First-principles data

With r2SCAN, we obtain for cubic perovskite TiBaO3 ((001) in-plane biaxial strain of -1.6%) an average in-plane stress (tensile positive) of -6.053 GPa. With PBEsol, we obtain for Sc2MgSe2Te2 in C2 (remark: doubtful) a hole effective mass (harmonic mean over directions) of 1.821 mₑ. With SevenNet-0 (machine-learned potential), we obtain for MoFe3Nb2 in R-3m a lowest zone-centre optic mode frequency (negative when imaginary) of 86.41 1/cm. Calculations on MoTa2O8 in Cmm2 (shear strain of +2.25% between the [010] and [001] directions) with PBEsol (remark: doubtful: the cells may differ in a second way, such as a distortion that only some of them made, so their differences needn't come from the stated change) yield a calculated minimum direct band gap of 1.609 eV. Calculations on PbGeAs2 in I-42d (at 3 GPa) with r2SCAN yield a relative change in volume ΔV/V0 of -7.027 %. With PBEsol+DMFT, we obtain for MnIn2SnO6 in R3 a largest persistent d-electron local moment in the paramagnet of 4.848 μB and an instantaneous d-shell moment (maximum over sites) of 4.863 μB. With SCAN, we obtain for Ag2CuIn in P3m1 a formation energy of 0.12 eV atom⁻¹. With HSE06, we obtain for Zn2AgCu3Si2S8 in C2 a calculated bandgap energy of 2.46 eV. With PET-OMat-S (machine-learned potential), we obtain for PtSrGe3 in I4mm ((001) in-plane biaxial strain of -3%) a cell volume per atom of 20.5 Å^3/atom. With LDA, we obtain for B-Ta2O5 in C2/c a calculated minimum direct band gap of 3.141 eV. Measurements on Ta2O5 (Amm2) find a band gap of 4.0 eV (powder, diffuse reflectance). Calculations on ZrSnO3 in P4mm (under uniaxial strain of +1% in the [110] direction) with rSCAN yield an electron band mass of 0.34 mₑ. Calculations on VAu3NaTe4 in P-43m with PBEsol yield a cell volume per atom of 29.4 Å^3/atom. With BEEF-vdW, we obtain for Fe5Ni6Al in Immm (+1.5% uniaxial strain along [001]) a net magnetization of 1.31 μ_B/atom. Calculations on SrZnBiH in P3m1 with r2SCAN yield a bulk elastic modulus of 43 GPa. Calculations on γ-GaSe in R3m (under uniaxial strain of +1.5% in the [11-20] direction) with SevenNet-l3i5+D3(BJ) (machine-learned potential) yield a strain-induced change in total energy of 1.130 meV per atom and an applied uniaxial stress (σ > 0 for tension) of 0.974 GPa. With MACE-MPA-0 (machine-learned potential), we obtain for Al5Os6Mn in Cmmm (remark: without LO-TO splitting) a maximum zone-center phonon frequency (no LO-TO splitting) of 339 1/cm. Calculations on Mg5Zn3 in Cmmm with PET-MAD-S 1.6 (machine-learned potential) yield a bulk elastic modulus of 49 GPa. With r2SCAN, we obtain for SnPt4Zr4GeSi2 in Pm (+2.4% [001] uniaxial strain, lateral dimensions fixed) (remark: doubtful) an electron band mass of 1.09 mₑ. With HSE06+D3, we obtain for MgSc2S4 in R-3m a calculated bandgap energy of 2.78 eV. As measured, MgSc2S4 (Fd-3m) has a band gap of 3.0 eV (powder, 300 K, optical). With OFR2, we obtain for Pt3Ag5 in Cmmm (remark: doubtful: it includes the strain energy of another functional's geometry) a formation energy of 0.02 eV atom⁻¹. Calculations on CO2-III with r2SCAN+D3(BJ) yield a hole effective mass (harmonic mean over directions) of 2.705 mₑ. With PBEsol, we obtain for ZrSrO3 in Cmcm a cell volume per atom of 13.8 Å^3/atom. When ZrSrO3 (Pnma) is measured, the volume is 13.79 Å³/atom (diffraction). With PET-OMat-S (machine-learned potential), we obtain for Cd5MgS2Te4 in P3m1 a bulk elastic modulus of 39 GPa. With GAM, we obtain for Sn2Mn3S2 in R-3m a largest atomic spin magnetic moment of 2.501 μB.